Computed values

Crystal; Symmetry; System; Theory; Remark; Result; observed
Ta2Ge; No. 139; -; PBEsol; -; "N(E) within ~0.2 eV of EF 0.485 states/eV per atom; average electron speed at the Fermi level 5.371 10⁵ m/s; VRH shear modulus G 96.45 GPa; E_VRH 249.1 GPa; single-crystal elastic constant C11 300.2 GPa; single-crystal elastic constant C12 152.7 GPa"; -
ZnSe; P63mc; started as P63mc (form 1); PBEsol; -; heat of formation -0.67 eV per atom; ZnSe (F-43m): formation enthalpy -170 kJ/mol (give or take 0.022, at room temperature, by oxide-melt solution calorimetry)
Sr3IrO6; No. 225; -; r2SCAN; -; maximum local spin moment 1.690 Bohr magnetons; -
Rb2MgMnF6; P4/mmm; +0.5% biaxial strain in the (001) plane; r2SCAN; not the ground state; net spin moment 0.50 Bohr magnetons per atom; -
CrVNbN3; No. 107; -; SevenNet-0 (machine-learned potential); doubtful: it relaxed to a cell whose proportions differ from the given one's by over 8%; incompressibility 272 GPa; -
In3Al2P3As2; No. 160; -; HSE06; -; calculated bandgap 1.47 eV; -
AgAlSe2; I4/mcm; -; PBEsol; -; "mass density 5.915 g/cm³; mean distance to the closest neighbouring atom 2.579 Å; unit-cell parameter a 7.307 Å; c-axis lattice parameter 6.157 Å; average distance from the Ag site to its 10 nearest neighbors 3.091 Å"; AgAlSe2 (chalcopyrite, I-42d): density 5.07 g/cm³ (X-ray)
RhIn3; P42/mnm; at 4 GPa; PET-OMat-S (machine-learned potential); -; volume per atom 21.9 Å3/atom; -
lanthanum bismuthide (LaBi); No. 123; -; PBEsol; doubtful; average electron speed at the Fermi level 3.710 10⁵ m/s; -
magnesium metasilicate ilmenite; -; ε_biax = -3% in the (11-20) plane; TASK; -; calculated Eg (direct) 9.244 eV; unstrained MgSiO3 (enstatite, Pbca): band gap 8.8 eV (300 K, normal-incidence specular reflectance)
AuCuS; No. 63; -; MACE-MPA-0 (machine-learned potential); -; heat of formation -0.09 eV per atom; -
Al2O3; P63/mmc; -; PBEsol; -; "VRH shear modulus G 115.2 GPa; E_VRH 294.7 GPa; single-crystal elastic constant C11 377.4 GPa; single-crystal elastic constant C12 217.1 GPa; single-crystal elastic constant C13 106.5 GPa"; "Al2O3 (R-3c): shear modulus 163 GPa (ceramic, pore-free); Al2O3 (phase not stated): Young's modulus 400 GPa (fiber)"
Ga2S2Te; No. 109; ε_biax = -2% in the (110) plane; HSE06; -; calculated Eg (direct) 3.039 eV; -
CsNa2BiSe4; No. 121; -; vdW-DF-cx; -; incompressibility 20 GPa; -
CrRu3; No. 59; -; HSE06; -; "N(E) within ~0.2 eV of EF 0.773 states/eV per atom; VRH shear modulus G 189.6 GPa; E_VRH 479.8 GPa; Hill-averaged Poisson ratio 0.265; polycrystalline longitudinal elastic wave velocity vl 7.166 km/s; speed of sound (shear waves, polycrystal) 4.051 km/s"; -
In4Al2NAs5; P3m1; -; PET-OMat-S+D3(BJ) (machine-learned potential); -; min. optical phonon freq. at Γ (imag. as negative) 26.77 cm^-1; -